formula	space group	system	expt.	functional	remark	result
zinc-blende CdTe	F-43m	-1.5% biaxial strain in the (001) plane	unstrained CdTe (F-43m): volume = 34.01 Å³/atom (diffraction)	LDA	-	atomic volume 33.2 Å³ per atom
manganous bromide (MnBr₂)	P-3m1	-	bulk modulus = 18.7 GPa	LDA	not the ground state	bulk modulus 27 GPa
ZnMnTe₂	P-4m2	+0.75% biaxial strain in the (001) plane	-	PBEsol	-	effective mass of electrons 0.67 m_e
SnGeSi	P3m1	-1% uniaxial strain along [11-20]	-	GFN1-xTB (tight binding)	-	E(ε) − E(0) 0.559 meV/atom; uniaxial stress σ (positive in tension) -0.649 GPa
gallium monophosphide (GaP)	R-3m	-	GaP (F-43m): highest zone-centre phonon = 366 cm⁻¹ (300 K, infrared reflectivity)	LDA	without LO-TO splitting	maximum zone-center phonon frequency (no LO-TO splitting) 462 cm⁻¹
NbN	Fm-3m	-	volume = 10.47 Å³/atom (diffraction)	r2SCAN	-	atomic volume 10.7 Å³ per atom
Pb₃Sn₂Si₃	Pm	at 1.5 GPa	-	LDA	-	atomic volume 29.1 Å³ per atom
WIrO4	P-6m2	-	-	PBE+D3(BJ)	-	theoretical energy band gap 0.00 eV
MoHfGaAlO₈	Cm	-2.4% biaxial strain in the (010) plane	-	vdW-DF-C09	doubtful	direction-averaged hole mass mh (harmonic mean) 7.620 m_e
dicalcium lead tetraoxide (Ca₂PbO₄)	Pbam	-	optical gap = 2.94 eV (from a Tauc plot, at an unstated temperature, by diffuse reflectance, on a powder)	PBE	-	theoretical energy band gap 1.47 eV
MnBaSb₂	I4/mmm	+1.5% uniaxial strain along [110]	-	r2SCAN	-	mean transverse normal strain -0.350 %
ordered MoS₀.₅Se₁.₅	P-3m1	P-3m1 order with 5% unlike pairs	-	PET-OMat-S+D3(BJ) (machine-learned potential)	-	atomic volume 19.2 Å³ per atom
ordered ScGa₀.₅Al₀.₅O₃	R3	+3% biaxial strain in the (0001) plane	-	PBEsol	-	atomic volume 10.7 Å³ per atom
ordered Cd₀.₂₅Zn₀.₇₅Te	Cm	-	-	LAK	doubtful: it includes the strain energy of another functional's geometry	formation enthalpy -0.56 eV atom⁻¹
PdAu	Pm-3m	-	-	WC	-	Hill-averaged Poisson ratio 0.394
NbAlCa₂S₆	R3	-	-	PET-OMat-S (machine-learned potential)	-	atomic volume 23.8 Å³ per atom
Zr2Sn3O10	Cmmm	-	-	MACE-MPA-0 (machine-learned potential)	-	atomic volume 12.9 Å³ per atom
ordered W₀.₅Mo₀.₅Te₂	-	two-dimensional (2D) nanosheet, +1.2% biaxial strain in its plane	-	PBEsol	-	mean nearest-neighbor separation 2.731 Å; distance between the outermost atomic planes 4.114 Å; distance from tungsten to the closest atom in its first coordination shell 2.691 Å; largest W–ligand distance in the first coordination shell 2.865 Å
SrGeS₃	R3m	-	-	PBE	doubtful: the gap is so narrow that the bands may be inverted	effective mass of electrons 0.50 m_e
PbGeCO	R3m	-	-	revPBE	doubtful: it includes the strain energy of another functional's geometry	formation enthalpy 0.39 eV atom⁻¹
ReMo₂TiS₈	Pmm2	-0.5% biaxial strain in the (010) plane	-	GFN1-xTB (tight binding)	-	average DOS within approximately ±0.4 eV of the Fermi level 0.584 states/eV per atom
digallium pentatelluride (Ga₂Te₅)	I4/m	-	-	PET-OMat-S (machine-learned potential)	-	atomic volume 34.0 Å³ per atom
ZrC₁₂	Fm-3m	-	-	RPBE	-	average DOS within approximately ±0.4 eV of the Fermi level 0.440 states/eV per atom
WVN₂	Pmm2	at 5 GPa	-	PBE	-	average DOS within approximately ±0.2 eV of the Fermi level 0.466 states/eV per atom; Fermi velocity averaged over the Fermi surface 4.076 10⁵ m/s
GaZn₄Ni₅	P4/m	-3.6% uniaxial strain along [001]	-	r2SCAN	-	theoretical energy band gap 0.00 eV
InAlO3	R3	-	-	SCAN	-	theoretical direct gap Eg,dir 3.156 eV
BiTl₂SbSe₄	C2/m	+1% biaxial strain in the (010) plane	-	CHGNet 0.3.0 (machine-learned potential)	-	atomic volume 30.5 Å³ per atom
HfSi₅N₈	I-4	-0.8% uniaxial strain along [001]	-	GFN1-xTB (tight binding)	-	atomic volume 11.0 Å³ per atom
RhCo3	P-6m2	-	-	PBEsol	-	magnetization M 1.42 Bohr magnetons per atom
ZrSnSSe3	-	sheet	-	HSE06	doubtful	ionization energy 6.49 eV
CdZnSSe	Amm2	-	-	PET-OMat-S (machine-learned potential)	doubtful: it includes the strain energy of another functional's geometry	formation enthalpy -0.34 eV atom⁻¹
ordered Sn₀.₁₂₅Si₀.₈₇₅	P-43m	on the lattice of GeSi7	-	PBE	doubtful: the gap is so narrow that the bands may be crossed or inverted	theoretical direct gap Eg,dir 0.087 eV